YCo9Si4 (I4/mcm) by DFT (r2SCAN) => magnetic moment 0.72 μB per atom; vs measured: saturation moment per atom 0.1143 μB (polycrystal, 2 K, magnetisation)
La2Rh4ZnGa3 (#115) by DFT (r2SCAN) => interband ε2 (3 eV) 13, interband ε2 (5 eV) 5.4
CeSbN (#129) by DFT (r2SCAN) => plasma frequency 2.88 eV, rms Fermi velocity 3.86 ×10⁵ m/s, resistivity times mean free path 26.2 ×10⁻¹⁶ Ω m², lowest plasma frequency 0.31 eV, highest plasma frequency 3.52 eV, resistivity times mean free path along best axis 17.6 ×10⁻¹⁶ Ω m²
LiCu2Se2 (#164) by DFT (r2SCAN) => plasma frequency 3.04 eV, rms Fermi velocity 3.06 ×10⁵ m/s, resistivity times mean free path 17.0 ×10⁻¹⁶ Ω m², lowest plasma frequency 2.41 eV, highest plasma frequency 3.31 eV, resistivity times mean free path along best axis 14.6 ×10⁻¹⁶ Ω m²
Zr6RhPt (I4/mmm) by DFT (r2SCAN) => theoretical band gap with spin-orbit coupling 0.00 eV
SrMg2Zn2Si2 (#166) by DFT (r2SCAN) => absorption of a small sphere in water (400 to 700 nm) 11 μm²/μm³, absorption of a small sphere in water (700 to 1350 nm) 7.8 μm²/μm³
RaGa2Se4 (#66) by r2SCAN+rVV10 => volume 30.0 Å³ per atom
Ba2Ag3ZnGa4 (P-4m2) by DFT (r2SCAN) => width of hyperbolic range 0.00 eV, mean interband ε2 from 800 to 2500 nm 36
Ag2CuSnS4 (#82) by DFT (r2SCAN) => formation energy -0.31 eV per atom
MgFeCrO4 (#91) by r2SCAN+U => field gradient Vzz (Cr) -0.67 ×10²¹ V/m², field gradient's asymmetry (Cr) 0.53, quadrupole coupling size (Cr) 2.44 MHz, highest NQR line (Cr) 1.28 MHz
Cs3In2F9 (P-3m1) by DFT (r2SCAN) => electron effective mass 0.63 electron masses
Ca3PtSn3Ge2 (#189) by DFT (r2SCAN) => states at the Fermi level 0.34 per eV per atom
Pb4Ti3TeO13 (#160) by DFT (r2SCAN) => hole mass (in the ab plane) 1.5 m_e, hole mass (along c) 1.8 m_e
Sc5Co2Ge (I4/mcm) by DFT (r2SCAN) => states at the Fermi level 0.77 per eV per atom
Y6C2O2N (#12) by DFT (r2SCAN) => volume 16.7 Å³ per atom
Sc3PdAl3Sn2 (P-62m) by DFT (r2SCAN) => wavelength (dip in reflectance) 450 nm, reflectance (dip in reflectance) 44 %
ordered V2Ga0.5Al0.5 (#65) by DFT (r2SCAN) => magnetic moment 0.00 μB per atom
CrGeMoO6 (#102) by r2SCAN+U => Neel temperature 100 K, mean field temperature 150 K, Curie Weiss temperature 24 K, magnon bandwidth 94 meV, fastest magnon speed 8.1 km/s, slowest magnon speed 5.6 km/s
ordered Cs0.5Rb0.5S (#62) by r2SCAN+rVV10 => hole mass (along b) 1.5 m_e, hole mass (along c) 5.3 m_e, hole mass (along a) 12 m_e
Nd3Tl (Pm-3m) by DFT (r2SCAN) => volume 31.0 Å³ per atom; vs measured: volume 29.81 Å³/atom (diffraction)
Ba4AuSe3 (#221) by r2SCAN+rVV10 => unscreened plasma energy of free electrons 1.87 eV, lowest plasmon 0.89 eV, width of clear window above plasmon 1.83 eV, sunlight absorbed by an opaque piece 79 %, daylight through a 10 nm film 88 %, mean interband ε2 from 800 to 2500 nm 0.11
ZnTi2O2(PO4)2 (Fdd2) by hybrid DFT (HSE06) => theoretical least direct gap 4.71 eV, theoretical band gap with spin-orbit coupling 4.71 eV
Ti8Al4CN3 (P-3m1) by DFT (r2SCAN) => shear modulus 128 GPa, Young's modulus 304 GPa, Poisson ratio 0.19, density 4.27 g/cm³, hydrostatic bulk modulus 162 GPa, universal anisotropy index 0.03
SrScPt2Ga4 (#38) by DFT (r2SCAN) => elastic constant (C11) 113 GPa, elastic constant (C12) 100 GPa, elastic constant (C13) 50.7 GPa, elastic constant (C22) 178 GPa, elastic constant (C23) 74.4 GPa, elastic constant (C33) 125 GPa